{"compound": "RhSbSe", "space_group": "P213", "method": "r²SCAN+rVV10", "formation energy [eV/atom]": -0.65}
{"compound": "rhombohedral YLu₃O₆", "space_group": "R3̄", "system": "site: Y2", "method": "an estimate of Ce³⁺'s light (r²SCAN+U ΔSCF and a learned potential's force constants, scaled to measurement)", "estimated energy of Ce³⁺'s 5d-4f emission [eV]": 2.05}
{"compound": "rhombohedral AlFe₃Zr₂", "space_group": "R3̄m", "method": "DFT-r2SCAN", "largest atomic moment [μB]": 2.42, "magnetisation [T]": 0.00, "size of the spin polarisation at Fermi level [%]": 0.00, "lead of parallel spins over the best other order [meV per magnetic atom]": -10}
{"compound": "HfZrO4", "space_group": "P-4m2", "system": "(102) surface", "method": "r²SCAN+rVV10", "surface energy [J/m2]": 1.57}
{"compound": "rhombohedral Co₂Si₃Te₃", "space_group": "R3̄", "method": "r²SCAN+rVV10", "shear modulus [GPa]": 80, "Young's modulus [GPa]": 190}
{"compound": "trigonal AlGaAu₂O₄", "space_group": "P3̄m1", "method": "DFT-r2SCAN", "density [g/cm³]": 9.95, "energy above competing phases [meV/atom]": 16, "cohesive energy [eV/atom]": 4.78}
{"compound": "Sc2MoO6", "space_group": "P2/c", "method": "DFT-r2SCAN", "formation energy [eV/atom]": -3.08}
{"compound": "hexagonal Mo₃Ti₆CsC₆O₆", "space_group": "P6̄2m", "method": "DFT-r2SCAN", "density [g/cm³]": 5.06, "energy above competing phases [meV/atom]": 24, "cohesive energy [eV/atom]": 6.67, "states at Fermi level [per eV per atom]": 0.30}